Task: estimate the PBE result for AgInSn (space group Amm2).
Answer: computed energy band gap 0.00 eV

In experiments on unstrained Zr0.5Ti0.5O2 (alloy, Pbcn), the band gap is 3.65 eV (diffuse reflectance at room temperature).
Q: What does GW (G₀W₀@PBE) give for ordered Zr0.5Ti0.5O2 (space group I-4m2, No. 119) (biaxial ε_∥ = +2%, (001) plane)?
A: The computed energy band gap is 3.53 eV.

Q: What does HSE06 give for B3In4P7 (space group Cm, No. 8) (remark: doubtful: the step to a band edge, which was taken from another method's bands, may not hold here)?
A: The computed energy band gap is 0.86 eV.

Q: What does r2SCAN give for HfSnO4 (space group Pmn21) (at 2 GPa)?
A: The computed energy band gap is 2.79 eV.